How well do first-principles methods describe C4H13Cl2N5O2 (C2/c)?

Volume. Experiment gives 10.19 Å³/atom (298 K, diffraction). Calculations give 9.64 Å³/atom with r2SCAN+rVV10.